Computed values

crystal, symmetry, case, method, remark, computed VBM–CBM gap [eV], experiment
Ba2TiSnS6, P4mm, -, HSE06 hybrid DFT, -, 0.62, -
NbNiSi(100), "P4/nmm, no. 129", 8.8-Å-thick slab, HSE06 hybrid DFT, -, 0.00, -
hexagonal GaP(11-20), -, 3.8-Å-thick slab, HSE06@PBE, -, 2.72, "GaP (P63mc): band gap 2.19 eV (nanostructure, film, 10 K, photoluminescence excitation)"
Fe3Pt2Pd, "P4/mmm, no. 123", -, DFT (PBEsol), -, 0.00, -
TiNb, P4/nmm, "(001) surface, 6.4 Å film", r2SCAN meta-GGA, -, 0.00, -
SrAu3Si2, "C2/m, no. 12", -, HSE06 hybrid DFT, -, 0.00, -
CaSn4Se6, -, "film, in (100) orientation,, film thickness ~9 Å, plane indexed on the ordered lattice, S replacing the outermost Se atoms", HSEsol, -, 0.00, -
Ti4RhCo, P4/mmm, -, HSE06 hybrid DFT, -, 0.00, -
AuCuSi(110), "F-43m, no. 216", 6.1-Å-thick slab, HSE06 hybrid DFT, -, 0.00, -
RhAgCu5Al, "Pmm2, no. 25", -, r2SCAN-L, -, 0.00, -
ceria (CeO2), -, "(110) surface plane, 9.5-Å-thick slab", r2SCAN+D4, -, 1.79, "bulk CeO2 (cubic, Fm-3m): band gap 3.2 eV"
Y5RhPd4, "P4/mmm, no. 123", -, r2SCAN meta-GGA, -, 0.00, -
Sc4AsTe4, "I4/m, no. 87", -, BEEF-vdW, -, 0.00, -
InGa4As2Sb3(100), "I-4m2, no. 119", 8.5-Å-thick slab, HISS, -, 1.11, -
Rh2NiAl4, "R-3m, no. 166", -, HSEsol, -, 0.00, -
HfNb2Te6, C2/m, "sheet, 2 layers", DFT-LDA, -, 0.00, -
NbPtPd4, Cmmm, "(100) surface, 5.9 Å film", DFT (PBEsol), -, 0.00, -
ordered Hf0.75Zr0.25Se3, "Cm, no. 8", -, HSE06+D3, -, 1.12, -
AuInBi(11-20), "P6_3mc, no. 186", 9.0-Å-thick slab, HSE12s, -, 0.00, -
TaAlB(001), "Cmcm, no. 63", 4.6-Å-thick slab, r2SCAN meta-GGA, -, 0.00, -
L12 TiCo3(311), "Pm-3m, no. 221", 4.3-Å-thick slab, DFT (PBEsol), doubtful, 0.00, -
Ta5Ni8(10-11), "R-3m, no. 166", 8.1-Å-thick slab, optB88-vdW, -, 0.00, -
SrGeF, R-3m, "(11-20) surface, 4.1 Å film", HSE06 hybrid DFT, -, 1.19, -
Ca5PdAu4, P4/mmm, "(110) surface, 10.0 Å film", r2SCAN meta-GGA, -, 0.00, -
Be2Cu4SnGeS8, "C2, no. 5", -, PBEsol+U, -, 1.14, -
K4InBr5(001), "I4/m, no. 87", 9.8-Å-thick slab, HISS, -, 4.20, -
ZnMoO4(010), "P2_1/c, no. 14", 10.2-Å-thick slab, r2SCAN+SOC, -, 4.16, "bulk ZnMoO4 (P2/c): band gap 3.17 eV (powder, diffuse reflectance)"
Sn4GeS5Se5, "Cm, no. 8", "isolated sheet, 1 layer thick", HISS+SOC, -, 1.54, -
LuAP (LuAlO3), -, "(001) surface plane, 5.1-Å-thick slab", HSE06 hybrid DFT, -, 4.91, -
Rb2AgNbSe4(100), "Fddd, no. 70", 6.0-Å-thick slab, HSE06 hybrid DFT, -, 1.06, -
Ti2BiSb, "P2_1, no. 4", -, DFT (PBEsol), -, 0.00, -
KNO2(001), "P2_1/c, no. 14", 16.8-Å-thick slab, r2SCAN meta-GGA, -, 2.82, -